DFT results

indium gallium phosphide In₃GaP₄ (No. 215) by DFT-LDA → calculated widest gap near the Fermi level 0.614 eV, calculated gap between filled and empty levels 0.614 eV [observed: In0.75Ga0.25P (P63mc): band gap = 1.6 eV (nanostructure, 10 K, photoluminescence assigned to band-to-band emission)]